We ran r2SCAN meta-GGA on Sr2AsF (P4/mmm) (-3% biaxial strain in the (001) plane) and found that its volume is 24.8 Å³/atom.
We ran PET-MAD-S 1.6+D3(BJ) (machine-learned potential) on epsilon-GaSe and found that its volume is 24.4 Å³/atom. When it is measured, the volume is 24.14 Å³/atom (diffraction).
We ran SevenNet-0 (machine-learned potential) on La<sub>2</sub>ScFeO<sub>6</sub> (#187) (remark: not the ground state) and found that its volume is 15.0 Å³/atom.
When Sr2PbO4-type Cd<sub>2</sub>SnO<sub>4</sub> is calculated with DFT (PBE), the volume is 13.3 Å³/atom. Experimentally, it has a volume of 12.51 Å³/atom (diffraction).
We ran AM05 on ZrHf<sub>5</sub>N<sub>6</sub> (#12) and found that its volume is 11.5 Å³/atom.
When ScPb<sub>2</sub>TaS<sub>6</sub> (#225) is calculated with PET-OMAD-S (machine-learned potential), the volume is 22.6 Å³/atom.
We ran SevenNet-0 (machine-learned potential) on Sc2AlN3 (P-3m1) and found that its volume is 10.5 Å³/atom.
When ordered Sr<sub>0.5</sub>Ba<sub>0.5</sub>H<sub>2</sub> (#123) is calculated with AM05, the volume is 18.7 Å³/atom.
When NiCu<sub>2</sub>Al (#216) (pressure: 6 GPa) is calculated with r2SCAN meta-GGA, the volume is 11.3 Å³/atom.
We ran DFT (PBEsol) on SiC (#156) and found that its volume is 10.4 Å³/atom. Experimentally, SiC (24-layer polytype, R3m) has a volume of 10.37 Å³/atom (diffraction).
When Zn2InAl3O8 (R-3m) is calculated with DFT (PBEsol), the volume is 10.3 Å³/atom.
We ran PET-OMat-S (machine-learned potential) on ZrWGe<sub>2</sub>Si<sub>2</sub> (#5) and found that its volume is 15.9 Å³/atom.
When ilmenite-type MnSnO<sub>3</sub> is calculated with rigid-ion Morse (force field), the volume is 12.2 Å³/atom. In the lab, MnSnO3 (R-3) shows a volume of 12.02 Å³/atom (diffraction).
We ran WC on LiAg<sub>2</sub>Sb (#225) and found that its volume is 18.4 Å³/atom.
When BaAlSiH (#156) is calculated with DFT-LDA, the volume is 19.9 Å³/atom.
We ran MACE-MPA-0 (machine-learned potential) on InSc<sub>5</sub>N<sub>6</sub> (#164) and found that its volume is 11.8 Å³/atom.